Formula & Space group & System & measured & Functional & Bulk modulus B [GPa] \\
\hline
ReAlSi & I4mm & spin-paired calculation & - & r2SCAN & 224 \\
LiBaPO4 & P31c & - & - & r2SCAN & 73 \\
W3Re3Be2Si & P-62m & - & - & r2SCAN & 301 \\
NaWN2 & P63/mmc & - & - & r2SCAN & 177 \\
Cs3Ag4C16Cl7 & Pm & - & - & r2SCAN+rVV10 & 63 \\
Ca2Au2In & P4/mbm & - & - & r2SCAN & 57 \\
Li2CeN2 & P-3m1 & - & - & r2SCAN & 118 \\
C54 TiGe2 & Fddd & - & - & PBE & 112 \\
Sm3Ir2Pt2Al4 & Immm & - & - & PBE & 118 \\
CsNa2TaSe4 & I-42m & - & - & r2SCAN+rVV10 & 21 \\
Ti3Sb & Cmcm & - & - & PBE & 120 \\
Cs2SrMgBi2 & P21/m & - & - & r2SCAN+rVV10 & 21 \\
ordered Cs0.5Rb0.5MgBi & P4mm & - & - & r2SCAN+rVV10 & 20 \\
CsNO3 & Pmmn & - & CsNO3 (P31): bulk modulus = 19.2 GPa & r2SCAN & 20 \\
CaCu3Al4O12 & Im-3 & - & - & r2SCAN & 222 \\
Gd3CoGa5 & P-62m & - & - & r2SCAN & 80 \\
LaRe2Si2C & P4/mmm & spin-paired calculation & - & r2SCAN & 199 \\
WRuB & Cmcm & spin-paired calculation & - & r2SCAN & 310 \\
Ti2VC3 & I4/mmm & - & - & r2SCAN & 281 \\
LaFeO3 & R-3 & - & LaFeO3 (Pnma): bulk modulus = 172 GPa (high-pressure diffraction) & r2SCAN+U & 140 \\
Mg5Be2B12 & R-3m & - & - & PBE & 147 \\
KPt2Cu3 & P6/mmm & - & - & r2SCAN & 100 \\
Eu2IrCu3 & R-3m & - & - & r2SCAN & 99 \\
Au2Sc3F15 & P-1 & - & - & r2SCAN+rVV10 & 26 \\
AgHgAuS2 & P21 & - & - & r2SCAN & 58 \\
ZrTaIr2 & P4/mmm & - & - & PBE & 216 \\
CsTaO3 & C2/m & - & - & r2SCAN & 69 \\
K2LiLuCl6 & Fm-3m & - & - & r2SCAN+rVV10 & 28 \\
Zr2CN & P4/mmm & spin-paired calculation & - & r2SCAN & 249 \\
Ni3Pd3Si2B & P-62m & - & - & r2SCAN & 221 \\
CaCuO2 & P4/mmm & - & bulk modulus = 96 GPa & r2SCAN+rVV10 & 142 \\
LaAuSn & P-6m2 & spin-paired calculation & - & r2SCAN & 58 \\